C15 HfV2 | AM05 | D(E) averaged from about 0.2 eV below to about 0.2 eV above E_F: 2.138 states/eV per atom
cubic TiRuAgAl in #216 | DFT-PBE | calculated band gap E_g: 0.00 eV
GeSb2S4 in R-3m | SevenNet-l3i5 (machine-learned potential) | formation energy per atom: -0.10 eV atom⁻¹
rhombohedral GeGa2Te4 in #166 | r2SCAN+rVV10 | D(E) averaged from about 0.2 eV below to about 0.2 eV above E_F: 0.340 states/eV per atom
wurtzite GaAs in #186 | DFT (LDA) | mean atomic volume: 22.4 Å³ per atom [observed: GaAs (F-43m): volume = 22.59 Å³/atom (diffraction)]
alpha-MgSO4 | SCAN | m_e*: 0.49 m₀
cubic BaTiO3 in Pm-3m, +2.4% biaxial strain in the (001) plane | DFT-PBE | hole conductivity effective mass (directional harmonic mean): 1.181 m₀ | energy difference ΔE with respect to the unstrained lattice: 12.95 meV atom⁻¹ | mean in-plane stress σ_∥ (positive = tensile): 6.502 GPa
tetragonal Pb2HfNbO6 in #123, ε_biax = -0.75% in the (001) plane | DFT-PBEsol | mean atomic volume: 13.4 Å³ per atom
tetragonal ordered Hf0.5Ti0.5CuGe in #107, ε_biax = +2.4% in the (110) plane | DFT-PBEsol (remark: doubtful) | energy difference ΔE with respect to the unstrained lattice: 17.73 meV atom⁻¹
Hf6C5 in C2/m | SevenNet-0 (machine-learned potential) | lowest Γ-point phonon frequency excluding acoustic modes (imaginary reported as negative): 119.7 1/cm
CoBrCl, two-dimensional (2D) nanosheet | PW91 | net spin moment: 1.00 Bohr magnetons per atom
orthorhombic ordered Sn0.5Ge0.5HfO4 in #35 | DFT-PBE | maximum distance from Ge to its first-shell neighbors: 1.953 angstrom
hexagonal Nb3AlC2 in #194 | DFT-PBEsol | D(E) averaged from about 0.4 eV below to about 0.4 eV above E_F: 0.282 states/eV per atom
tetragonal LiAg2Sn in #131 | DFT (r2SCAN) | D(E) averaged from about 0.4 eV below to about 0.4 eV above E_F: 0.227 states/eV per atom | total-energy difference E − E(ordered Fm-3m): 103.0 meV atom⁻¹
rhombohedral CdSnSe2 in #166 | DFT-PBE | formation energy per atom: -0.46 eV atom⁻¹
tetragonal WNbO4 in #113 | DFT-PBE | density: 8.038 g/cm^3 | average nearest-neighbor distance ⟨d_NN⟩: 2.012 angstrom | lattice parameter a: 4.968 angstrom | unit-cell edge length c: 5.704 angstrom | ⟨d_NN⟩ (Nb site, 6-fold coordination): 2.091 angstrom